Computed values

- orthorhombic GeSi2 (space group Imm2, orthorhombic), at 2 GPa: PBEsol lowest optical phonon at the zone centre (negative if imaginary) 94.19 cm⁻¹
- tetragonal PtCoAl4 (space group P4/mmm, tetragonal): PBEsol lowest optical phonon at the zone centre (negative if imaginary) 109.7 cm⁻¹
- tetragonal SrSbP (space group P4/nmm, tetragonal): PBEsol lowest optical phonon at the zone centre (negative if imaginary) -75.86 cm⁻¹
- tetragonal SrPbBr4 (space group P4/nmm, tetragonal): vdW-DF-C09 lowest optical phonon at the zone centre (negative if imaginary) -38.62 cm⁻¹
- rhombohedral Mg2AsI (space group R3m, rhombohedral), +1.5% biaxial strain in the (0001) plane: PBEsol lowest optical phonon at the zone centre (negative if imaginary) 41.89 cm⁻¹
- orthorhombic HfZr2TiO8 (space group C222, orthorhombic), -0.8% uniaxial strain along [001]: PBEsol lowest optical phonon at the zone centre (negative if imaginary) 89.50 cm⁻¹
- orthorhombic ordered Sc0.75Al0.25N (space group Cmmm, orthorhombic), -0.8% biaxial strain in the (001) plane: PET-OMAD-S (machine-learned potential) lowest optical phonon at the zone centre (negative if imaginary) 191.4 cm⁻¹
- tetragonal AlGa2P3 (space group I-4m2, tetragonal), +3% biaxial strain in the (001) plane, other dimensions held: PBEsol lowest optical phonon at the zone centre (negative if imaginary) 95.95 cm⁻¹, mean electronic relative permittivity 10.24, long-wavelength refractive index (mean over directions) 3.200
- tetragonal InGa3Al2P6 (space group P-4m2, tetragonal), -2% biaxial strain in the (110) plane: PBEsol lowest optical phonon at the zone centre (negative if imaginary) 58.03 cm⁻¹
- tetragonal BaIn2 (space group P4/nmm, tetragonal): RPBE lowest optical phonon at the zone centre (negative if imaginary) 49.15 cm⁻¹
- orthorhombic HfTa3O8 (space group Cmmm, orthorhombic): MACE-MPA-0 (machine-learned potential) lowest optical phonon at the zone centre (negative if imaginary) -172.8 cm⁻¹
- TiSiC2 (space group P63mc), at 12 GPa: CHGNet 0.3.0 (machine-learned potential) lowest optical phonon at the zone centre (negative if imaginary) 35.00 cm⁻¹
- trigonal Ga5AlN6 (space group P3m1, trigonal), -3.6% biaxial strain in the (10-10) plane, other dimensions held: r2SCAN lowest optical phonon at the zone centre (negative if imaginary) 78.59 cm⁻¹, mean electronic relative permittivity 4.957, long-wavelength refractive index (mean over directions) 2.226
- orthorhombic Co3Au3Al2 (space group Fmmm, orthorhombic): EAM (force field) lowest optical phonon at the zone centre (negative if imaginary) 49.72 cm⁻¹
- monoclinic magnesium metasilicate (space group C2/m, monoclinic), +0.75% uniaxial strain along [010]: SevenNet-0 (machine-learned potential) lowest optical phonon at the zone centre (negative if imaginary) 137.6 cm⁻¹
- rhombohedral lithium metaantimonate (space group R-3, rhombohedral): PBEsol lowest optical phonon at the zone centre (negative if imaginary) 140.8 cm⁻¹, mean electronic relative permittivity 3.610, long-wavelength refractive index (mean over directions) 1.900, birefringence (extraordinary less ordinary index) -0.199
- orthorhombic Ti2CoNiSi2 (space group Amm2, orthorhombic): MACE-MPA-0 (machine-learned potential) lowest optical phonon at the zone centre (negative if imaginary) 107.8 cm⁻¹
- cubic elemental silicon (space group I-43m, cubic), +3.6% uniaxial strain along [001]: PBE lowest optical phonon at the zone centre (negative if imaginary) 118.1 cm⁻¹, mean electronic relative permittivity 12.22; vs measured: unstrained Si (Fd-3m): electronic permittivity = 12
- cubic Sn2HfZrO6 (space group Fm-3m, cubic): MACE-MPA-0 (machine-learned potential) lowest optical phonon at the zone centre (negative if imaginary) -213.5 cm⁻¹
- tetragonal BaCaF2Cl2 (space group P4mm, tetragonal): LDA lowest optical phonon at the zone centre (negative if imaginary) 104.9 cm⁻¹, mean electronic relative permittivity 3.229, long-wavelength refractive index (mean over directions) 1.797, birefringence (extraordinary less ordinary index) -0.019
- tetragonal ScIn2AlN4 (space group P-42m, tetragonal): MACE-MPA-0+D3(BJ) (machine-learned potential) lowest optical phonon at the zone centre (negative if imaginary) 105.6 cm⁻¹
- hexagonal ordered Si0.25Ge0.75 (space group P-6m2, hexagonal), +2% uniaxial strain along [1-100]: GFN1-xTB (tight binding) lowest optical phonon at the zone centre (negative if imaginary) 44.27 cm⁻¹
- HfZrO4 (space group Pc), -0.8% biaxial strain in the (001) plane: PBEsol lowest optical phonon at the zone centre (negative if imaginary) 130.2 cm⁻¹
- rhombohedral ZnSiSb2 (space group R3m, rhombohedral): MACE-MPA-0 (machine-learned potential) lowest optical phonon at the zone centre (negative if imaginary) 43.09 cm⁻¹